Calculated properties

| compound | symmetry | system | functional | mean atomic volume [Å^3/atom] | measured |
|---|---|---|---|---|---|
| Na2InI3 | Immm | - | AM05 | 37.2 | - |
| Nb2S5 | C2/c | - | r2SCAN meta-GGA | 23.0 | - |
| germanium (Ge) | - | P = 3 GPa | PET-OMAD-S (machine-learned potential) | 21.9 | Ge (Fd-3m) at ambient pressure: volume 22.63 Å³/atom (diffraction) |
| Ti2PtPdGa2 | P-6m2 | - | PET-OMAD-S (machine-learned potential) | 14.8 | - |
| MgYAg2 | P4/mmm | - | SCAN | 20.6 | - |
| Cu2SnSTe2 | Cmc21 | - | GGA-PBEsol | 25.0 | - |
| FrYSe2 | R-3m | - | r2SCAN+SOC | 33.4 | - |
| ordered AgIn0.5Ga0.5O2 | R-3m | 1/1 SL | r2SCAN+D3(BJ) | 13.2 | - |
| ScZrCu4Ga2 | P-6m2 | - | r2SCAN meta-GGA | 15.1 | - |
| ordered Mg0.6Zn0.2Cd0.2 | Imm2 | - | HSE06 hybrid DFT | 21.3 | - |
| V2Sn | I4/mmm | +2% (100) biaxial strain | DFT-LDA | 15.3 | - |
| Na2InScSeS3 | Pm | - | MACE-MPA-0 (machine-learned potential) | 21.9 | - |
| Y2LuAlO | P4/mmm | P = 10 GPa | MS0 | 18.7 | - |
| bismuth orthotantalate (BiTaO4) | I41/a | - | r2SCAN meta-GGA | 13.4 | BiTaO4 (Pnna): volume 13.72 Å³/atom (diffraction) |
| CaMg2As2O8 | P-3 | - | AM05 | 14.9 | - |
| Ag2CdGeS4 | I-4 | - | PBEsol+D3(BJ) | 21.7 | - |